Computed values

Formula	Symmetry	System	Theory	Volume [Å³/atom]	measured
Cu3Se2	R32	+2.4% biaxial strain in the (0001) plane	r²SCAN	17	unstrained Cu3Se2 (P-421m): volume 17.56 Å³/atom (diffraction)
Bi$_2$ThLi$_2$	P$\bar{3}$m1, trigonal	-	r²SCAN	29	-
Al$_4$NiPtCu$_2$	Pmmm, orthorhombic	-	r²SCAN+rVV10	13	-
Cs2InBiBr6	Fm-3m	+1% biaxial strain in the (001) plane	r²SCAN	42	-
C$_{12}$H$_{12}$N$_2$Te$_2$	P$\bar{1}$, triclinic	at a pressure of 2 GPa	r²SCAN+D3(BJ)	10	C12H12N2Te2 (P-1) at ambient pressure: volume 11.63 Å³/atom (93 K, diffraction)
Zr$_3$Ba$_4$Te$_{10}$	I4/mmm, tetragonal	-	r²SCAN	37	-
Hg$_3$MgSe$_2$Te$_2$	Cmmm, orthorhombic	-	MACE-MPA-0 (machine-learned potential)	27	-
Rh$_5$V$_4$Nb	P4/mmm, tetragonal	-	r²SCAN	14	-